First-principles data

When a (001) thin film of indium(I) chloride (≈9 Å thick, In → Ag substitution at the outermost In sites) is calculated with hybrid DFT (HSE06), the ionization potential is 6.49 eV.
We ran HSE06@PBE on a sheet of CaBiS2F and found that its ionization potential is 5.40 eV.
We ran DFT-LDA on an ultrathin sheet of rhombohedral GeBi2Te4 [No. 166] (2-layer stack) and found that its ionization potential is 5.11 eV.
We ran DFT (PBE) on a trigonal SnGe2SeTe2(010) slab [No. 156] (film thickness 4.2 Å) and found that its ionization potential is 4.74 eV.
When an ultrathin sheet of aluminum phosphide is calculated with DFT (PBEsol), the ionization potential is 5.41 eV.
When the (110) surface of zinc-blende SiGe [F-43m] (21.8 Å film, hydrogen-capped) is calculated with DFT-LDA, the ionization potential is 4.25 eV.
When an aluminum arsenide(110) slab (film thickness 4.0 Å) is calculated with HSEsol, the ionization potential is 6.21 eV. Experimentally, AlAs (F-43m) has an ionisation energy of 6 eV.
When an ultrathin sheet of rhombohedral SnBiSbTe4 [No. 160] (2-layer stack) is calculated with DFT (PBE) (remark: doubtful), the ionization potential is 4.75 eV.
When the (11-20) surface of Ge3C [P3m1] (3.6 Å film) is calculated with DFT-LDA, the ionization potential is 4.81 eV.
When an alpha-quartz germanium dioxide(0001) slab (film thickness 5.7 Å) is calculated with DFT (PBE), the ionization potential is 8.25 eV.
When a monoclinic Tl3AsSe2S(010) slab [No. 8] (film thickness 14.4 Å) is calculated with HSE06@PBE, the ionization potential is 5.03 eV.
When the (100) surface of Ga4AlP2As3 [I-4m2] (3.9 Å film) is calculated with DFT (PBEsol), the ionization potential is 5.41 eV.
When an ultrathin sheet of hexagonal WSeTe [No. 186] (2-layer stack) is calculated with rVV10 (remark: doubtful), the ionization potential is 4.17 eV.
We ran DFT (PBE) on an orthorhombic La2OS2(010) slab [No. 62] (film thickness 6.1 Å) and found that its ionization potential is 4.84 eV.
We ran DFT (PBEsol) on a sheet of MoSTe (remark: doubtful) and found that its ionization potential is 5.91 eV.
When a monoclinic Ba3Cd2As4(010) slab [No. 12] (film thickness 4.7 Å) is calculated with RPBE, the ionization potential is 2.28 eV.
We ran DFT (PBE) on a sheet of WMo2Re2S10 [Cm] (2 layers) (remark: doubtful) and found that its ionization potential is 4.63 eV.
When an ultrathin sheet of cobalt chloride is calculated with DFT (PBE), the ionization potential is 6.31 eV.
When an ultrathin sheet of Ga6Te3Se2S is calculated with DFT-LDA (remark: doubtful), the ionization potential is 5.04 eV.
We ran PW91 on a trigonal Ga2AlP3(11-20) slab [No. 156] (film thickness 3.8 Å) and found that its ionization potential is 5.77 eV.
We ran DFT-LDA on a tetragonal K2HgO2(100) slab [No. 139] (film thickness 7.8 Å) and found that its ionization potential is 3.16 eV.
We ran HSE06@PBE on a vacancy-ordered double perovskite rubidium hexachlorotellurate(111) slab (film thickness 12.2 Å) and found that its ionization potential is 6.76 eV.
We ran DFT (r2SCAN) on a cubic tin disulfide(001) slab [No. 227] (film thickness 10.5 Å) and found that its ionization potential is 6.21 eV. In the lab, SnS2 (2H polytype, hexagonal layered, P-3m1) shows an ionisation energy of 6.44 eV (single crystal, (001) face, 300 K, XPS valence band and secondary electron cut-off).
We ran PBE+D3(BJ) on a rhombohedral cesium hexafluorobismuthate(11-20) slab [No. 148] (film thickness 12.4 Å) and found that its ionization potential is 9.52 eV.